DFT results

Compound	Symmetry	System	Theory	Remark	Result	expt.
tetragonal AgCu	P4/nmm	-	PBEsol	-	volume 14.0 Å³ per atom	-
SrLaCuO4	I4mm	(100) surface, 3.8 Å film	LDA	-	ionization potential 4.62 eV	-
rhombohedral MgSiTe₃	R3m	substitutional Al impurity at the Si site, 1 out of 7	LDA	doubtful: it includes the strain energy of another functional's geometry	substitution energy -1.14 eV	-
monoclinic NaOH	-	(0 1 0)-oriented surface, thickness t = 6.7 Å	PBE+D3(BJ)	-	electron affinity 1.48 eV	-
AlGaO3	R3c	-	PBEsol	-	volume 9.1 Å³ per atom	-
CsCl-type HfCo	-	(1 1 0)-oriented surface, thickness t = 6.6 Å	PET-OMat-S (machine-learned potential)	not the ground state	surface energy 1.57 J/m²	-
Ga5Al2As7	Cm	Zn substituting for Ga (site 2 of 5), 1 in 15	r2SCAN	doubtful: it includes the strain energy of another functional's geometry	substitution energy 0.82 eV	-
Ga4AlAs5	Cm	Fe substituting for Ga (site 2 of 4), 1 in 12	r2SCAN0	doubtful: the moment doesn't fit the electron count, so bands are partly filled on this k-mesh	computed gap between filled and empty levels 0.000 eV; net spin moment of the cell 4.5 μB; largest spin moment on one atom 3.757 μB	-
In4AlP3As2	R3m	Zn substituting for In (site 4 of 4), 6.25% Zn	PBE	doubtful	net spin moment of the cell 0.138 μB; largest spin moment on one atom 0.026 μB	-
zinc-blende InSb	F-43m	(110) surface, 4.7 Å film	LDA	-	electron affinity 4.08 eV	electron affinity = 4.59 eV (single crystal, (110) face, photoelectric threshold minus gap)
wurtzite GaAs	P6₃mc	-	PBEsol	-	lattice constant a 4.011 Å; lattice constant c 6.608 Å; density 5.218 g/cm³; mean distance to the nearest neighbour 2.461 Å; shortest distance between two atoms 2.461 Å	a = 3.989, c = 6.564 Å (powder); GaAs (zincblende, F-43m): density = 5.316 g/cm³ (300 K)
Si2CGe	P3m1	(11-20) surface, 6.9 Å film	PBEsol	-	mean distance to the nearest neighbour 2.049 Å; distance between the film's outermost nuclei 6.979 Å; shortest distance between two atoms 1.780 Å	-
monoclinic Li₂ScBiS₄	C2/m	-	PBEsol	doubtful	mean electron effective mass 0.88 electron masses	-
SnGe10Si	Pm	neutral Ge vacancy (site 10 of 10), 24-atom cell	r2SCAN	-	density of states within about 0.4 eV of the Fermi level 0.195 states/eV per atom	-
tetragonal Li₃PSe₄	I4̄2m	(1 0 0)-oriented surface, thickness t = 8.9 Å	HSE06	-	computed band gap 2.13 eV	-
C15 TaCo₂	-	substitutional Pt impurity at the Co site, 1 out of 16	PBE	-	lattice constant a 6.764 Å; mean distance from the doped site to its 6 nearest neighbours 2.475 Å; change in volume per atom 2.087 %	-